With PBEsol, we obtain for a neutral Ti-on-Ir antisite defect (TiIr) in Ir1 Si1 Ti1 [Pnma] (24 atoms per supercell) (remark: doubtful: the average over energy may be far from the value at the Fermi level itself, and can even change the other way) a DOS within ~0.4 eV of E$_F$ of 0.644 states/eV per atom.
Calculations on Te replacing I (TeI) (5-fold site) in I6 K2 Pt1 [P4/mnc] (substitution level 1/24) with PBEsol yield a unit-cell edge length a of 7.408 Å, a c-axis lattice parameter of 11.78 Å and a lattice volume change on a per-atom basis of -0.019 %.
With rev-vdW-DF2, we obtain for Ir1 Rh4 V1 [Cmmm] a DOS within ~0.4 eV of E$_F$ of 0.867 states/eV per atom.
With MACE-MPA-0+D3(BJ) (machine-learned potential), we obtain for an isolated sheet of O1 Sb1 Se1 [C2] (N = 4 layers) (remark: doubtful) a cleaving energy of 0.62 J m⁻².
With r2SCAN, we obtain for Sc2SbSe [P-6m2] a formation energy from the elements of -1.47 eV/atom.
With r2SCAN-L, we obtain for Cr1 Pt5 [P$\bar{6}$2m] (remark: doubtful: it includes the strain energy of another functional's geometry) a formation energy from the elements of -0.10 eV/atom.
Calculations on the (110) surface of Mg3Y2Sc [P4/mmm] (5.2 Å film) with PBEsol yield a work function Φ of 3.51 eV.
With r2SCAN+rVV10, we obtain for the (110) surface of Rh8Ni [I4/mmm] (5.6 Å film) a surface energy of 2.89 J m⁻².
With HSE06, we obtain for a (110) film of MgZrZn2 (about 12 Å thick, with Li for the outermost Mg) a work function Φ of 4.22 eV.
With PBEsol, we obtain for C2 N1 Ti9 Zn3 [P$\bar{3}$m1] a DOS within ~0.4 eV of E$_F$ of 0.627 states/eV per atom and a ΔH$_{mix}$ relative to Ti$_3$ZnN (Pm$\bar{3}$m) and Ti$_3$ZnC (Pm$\bar{3}$m) of -2.072 meV/atom.
Calculations on the (101) surface plane of rutile SnO$_2$ [P4$_2$/mnm] (13.3 Å thin film) with HSEsol yield a calculated energy gap of 2.25 eV. As measured, bulk SnO2 (P42/mnm) has a band gap of 3.54 eV.
With r2SCAN, we obtain for a neutral C vacancy (VC) in C2 P1 Sc6 Se3 [P$\bar{1}$] (36-atom supercell, elemental reference states) a defect formation energy of 2.10 eV.
With PBEsol, we obtain for Bi substituting for Te in Cu3VS3Te [R3m] (1 in 4) a calculated width of the largest electronic gap close to E$_F$ of 0.560 eV and a calculated HOMO-LUMO energy gap ΔE$_{HL}$ of 0.000 eV.
Calculations on In3 Ir1 La3 Sn2 [P$\bar{6}$2m] with PBEsol yield a formation energy from the elements of -0.72 eV/atom.
Calculations on a neutral Te-on-Si antisite defect (TeSi) in Sc8 Se1 Si3 Te4 [R$\bar{3}$m] (32-atom supercell, elemental reference states) with PET-OMAD-S (machine-learned potential) yield a defect formation energy of -0.96 eV.
With HISS, we obtain for the (110) surface plane of Cd2 S1 Se2 Zn1 [Cmc2$_1$] (12.4 Å thin film) a calculated energy gap of 2.20 eV.
With SOGGA, we obtain for Br substituting for Se in CdZn7S7Se [P3m1] (1 in 4) (remark: doubtful: the moment doesn't fit the electron count, so bands are partly filled on this k-mesh) a total spin moment per cell of 0.557 μB and a largest local spin magnetic moment μ$_{spin}$ of 0.044 μB.
With PBEsol, we obtain for Pt1 Sb1 Se1 [Pmn2$_1$] a frequency of the lowest Γ-point optical mode (negative values denote imaginary frequencies) of 66.67 cm^-1.
With MACE-MPA-0 (machine-learned potential), we obtain for Pd5 Pt1 Sn8 [P2/m] an incompressibility of 84 GPa.
Calculations on Cu3Au-type CrPt$_3$ with LDA yield a volume of 14.1 Å3/atom. When CrPt3 (Pm-3m) is measured, the volume is 14.52 Å³/atom (diffraction).
Calculations on an isolated sheet of Pt3 S2 Se4 with AM05 yield an ionization potential (IP) of 5.86 eV.
Calculations on the (110) surface plane of S3 Se1 Sn1 W1 [Imm2] (10.2 Å thin film) with HSE06 yield a work function Φ of 5.67 eV.
Calculations on Ti substituting for Ge in A15 Nb3Ge [Pm-3n] (1 in 8) with HSE06 (remark: doubtful: it includes the strain energy of another functional's geometry) yield a substitution energy E$_{sub}$ of 0.81 eV.
Calculations on the (10$\bar{1}$0) surface plane of Mg1 Rh2 [P6$_3$/mmc] (4.4 Å thin film) with r2SCAN+rVV10 yield a DOS within ~0.2 eV of E$_F$ of 0.889 states/eV per atom.
Calculations on the (100) surface plane of As1 Cu1 Ge1 Zr1 [P4/nmm] (5.5 Å thin film) with r2SCAN+SOC (remark: doubtful: it includes the strain energy of another functional's geometry) yield a surface energy of 1.69 J m⁻².
With HSE06, we obtain for Ru2Ni2Cu3 [R3m] a calculated energy gap of 0.00 eV.
Calculations on an isolated sheet of ordered MoS$_{1.5}$Te$_{0.5}$ [P2/m] (1 layer thick) with HSE06+BSE yield an E$_b$^exc of the direct-exciton ground state of 0.515 eV and a lowest bright exciton energy of 1.571 eV.
Calculations on the (100) surface plane of Al2 Ga1 In3 N6 [C2] (14.9 Å thin film) with rev-vdW-DF2 yield an ionization potential (IP) of 5.40 eV.
With HSE06, we obtain for a neutral O vacancy (VO) in a sheet of As1 Cu1 O2 (32 atoms per supercell) (remark: doubtful) an EA of 2.14 eV.
With PBEsol+D3(BJ), we obtain for MgHgZnCdS4 [Cm] (remark: doubtful: it includes the strain energy of another functional's geometry) a ΔH$_{mix}$ relative to Hg$_2$ZnCdS$_4$ (Cm) and Mg$_2$ZnCdS$_4$ (Cm) of -2.792 meV/atom.
With HSE06+D3(BJ), we obtain for an isolated sheet of ordered WS$_{1.5}$Te$_{0.5}$ [C2/m] (1 layer thick) an electron band mass of 0.39 m0.
With MS-PBEl, we obtain for Ga replacing Ti (GaTi) in ordered Zr$_{0.5}$Ti$_{0.5}$Te$_2$ [P2/m] (substitution level 1/4) (remark: doubtful: it includes the strain energy of another functional's geometry) a substitution energy E$_{sub}$ of 2.40 eV.